Calculated properties

1. cubic BaCl2 [No. 225]: PBE volume 33 Å³ per atom [experiment: volume = 32.95 Å³/atom (diffraction)]
2. Sn2PI [No. 26], -2.25% (100) biaxial strain, out-of-plane dimension fixed: rev-vdW-DF2 density of states at the Fermi level 0.242 states/eV per atom, energy relative to the unstrained cell 4.859 meV/atom, mean in-plane stress, positive in tension -1.171 GPa